{"formula": "ZnCoMn2C", "sg": "P4/mmm, no. 123", "xc": "LDA", "remark": "doubtful", "volume [Å³/atom]": 10.2}
{"formula": "MgInF5", "sg": "Immm", "xc": "SevenNet-l3i5 (machine-learned potential)", "volume [Å³/atom]": 14.3}
{"formula": "zinc-blende InSb", "sg": "F-43m", "case": "-1.6% biaxial strain in the (110) plane", "xc": "SG4", "volume [Å³/atom]": 33.9, "experiment": "unstrained InSb (F-43m): volume = 33.98 Å³/atom (diffraction)"}
{"formula": "aluminum(II) oxide", "sg": "Imm2, no. 44", "case": "-2% biaxial strain in the (010) plane", "xc": "PBEsol", "volume [Å³/atom]": 14.3}